First-principles data

MoNiSi [Imma], on the lattice of MoNiGa by DFT-HSE06 → calculated energy band gap 0.00 eV
Ca2MoO5 [C2] by DFT-HSE06 → lattice parameter along the a axis 10.46 Å, b 4.361 Å, lattice constant c 6.427 Å, D_calc 3.518 g cm⁻³, average nearest-neighbor distance 1.941 Å, lattice angle β of the conventional cell 124.5 °
ScAlGe [P2_1/m] by PET-MAD-S 1.6 (machine-learned potential) → average volume per atom 17.9 Å³/atom
Fe3TiSi2 [P-3m1] by SCAN+rVV10 → E_f -0.61 eV per atom
L12 PtPd3, -1% (001) biaxial strain by optB86b-vdW → frequency of the lowest Γ-point optical mode (negative values denote imaginary frequencies) 133.1 cm⁻¹
CaIn2Si2 [C2/m] by DFT-PBEsol → electronic density of states near the Fermi level (within about 0.4 eV) 0.178 states/eV per atom, largest normal-mode wavenumber at the simulation cell's Brillouin-zone center 303.1 cm⁻¹
In2Al2N3Sb [Pm], +1.5% (100) biaxial strain by DFT-r2SCAN → electronic density of states near the Fermi level (within about 0.2 eV) 0.110 states/eV per atom, energy relative to the unstrained structure 4.700 meV atom⁻¹, mean biaxial stress (tension positive) 3.057 GPa
CdHgZnS3 [Cm] by DFT-PBEsol (remark: without LO-TO splitting) → ω_max(Γ) 313 cm⁻¹
TaCoPtZn [I-4m2] by vdW-DF → E_f -0.42 eV per atom
Zn4HgS5 [R3m] by DFT-r2SCAN → directionally averaged hole effective mass (harmonic mean) 0.538 mₑ
GeSi10C [P3m1], ε_biax = +1.5% in the (11-20) plane, all other strains zero by MACE-MPA-0 (machine-learned potential) → energy relative to the unstrained structure 5.017 meV atom⁻¹, mean biaxial stress (tension positive) 2.723 GPa
CoHgC4N4Se3S [P1], in the unit cell of CdHgC4N4Se3S by DFT-PBEsol → frequency of the lowest Γ-point optical mode (negative values denote imaginary frequencies) 34.12 cm⁻¹
WC-type MoP by r2SCAN+rVV10 → average volume per atom 14.4 Å³/atom [measured: volume 14.35 Å³/atom (diffraction)]
Y5ScWO12 [P1] by PET-MAD-S 1.6 (machine-learned potential) → bulk elastic modulus 149 GPa
ZnTiF6 [C2/m] by DFT-HSE06 → calculated energy band gap 6.67 eV
MgRh2PtB [P4/mmm] by SCAN → calculated energy band gap 0.00 eV
LaScPt2Zn [F222] by DFT-r2SCAN → electronic density of states near the Fermi level (within about 0.4 eV) 0.657 states/eV per atom
alpha-V2O5 [Pmmn], -1.5% biaxial strain in the (100) plane by DFT-r2SCAN → frequency of the lowest Γ-point optical mode (negative values denote imaginary frequencies) 62.00 cm⁻¹, direction-averaged optical dielectric constant 5.108, n_avg (long-wavelength limit, mean over directions) 2.260 [measured: unstrained V2O5 (Pmmn): electronic permittivity 4, refractive index 2.42]
InAlN2 [Pmn2_1], -1.6% strain applied along the [010] axis by DFT-r2SCAN → average volume per atom 12.7 Å³/atom
Ba2MnO3 [Immm] by DFT-r2SCAN → total magnetic moment per atom 0.57 μB per atom
Ag4CaAs2 [R-3m] by HSE12s+SOC → electronic density of states near the Fermi level (within about 0.2 eV) 0.042 states/eV per atom
Na3SeO4F [P-43m] by DFT-PBEsol → frequency of the lowest Γ-point optical mode (negative values denote imaginary frequencies) 111.6 cm⁻¹, direction-averaged optical dielectric constant 2.421, n_avg (long-wavelength limit, mean over directions) 1.556, birefringence Δn (n_e − n_o) 0.000
scheelite-type BaWO4 [I41/a], started as I41/a by DFT-PBEsol → G_VRH 25.12 GPa, Hill-averaged Young's modulus 66.54 GPa, elastic stiffness coefficient c11 98.10 GPa, elastic stiffness coefficient c12 59.65 GPa, elastic stiffness coefficient c13 44.13 GPa
Hg2Pb2AsP2Sb [C2] by DFT (LDA) → electronic density of states near the Fermi level (within about 0.2 eV) 0.146 states/eV per atom
Al2In2P2AsSb [P1] by evGW0@r2SCAN → calculated energy band gap 1.67 eV
Hf2TaSi6 [C222] by DFT-PBEsol → electronic density of states near the Fermi level (within about 0.2 eV) 0.265 states/eV per atom, G_VRH 129.4 GPa, Hill-averaged Young's modulus 307.3 GPa, Poisson's ratio from the Hill-averaged bulk and shear moduli 0.188, polycrystalline longitudinal sound velocity 6.266 km/s, polycrystalline transverse sound velocity 3.885 km/s
Sn2NbTe6 [C2/m] by DFT-HSE06 → calculated energy band gap 0.00 eV
MoPt2Ni [P4/mmm] by SOGGA → electronic density of states near the Fermi level (within about 0.2 eV) 1.320 states/eV per atom, mean carrier speed at the Fermi energy 2.742 10⁵ m/s, spin polarization near E_F 8.45 %, maximum site-projected spin moment 0.767 μB
BaNiF6 [R-3m] by DFT-PBEsol → calculated energy band gap 1.42 eV
SnSi3 [Pmn2_1] by DFT-HSE06 → average volume per atom 23.3 Å³/atom
Ta4RhCu [Cmmm] by WC → calculated energy band gap 0.00 eV
Mg2SiGeSb4 [I-4] by DFT-HSE06 → E_f -0.13 eV per atom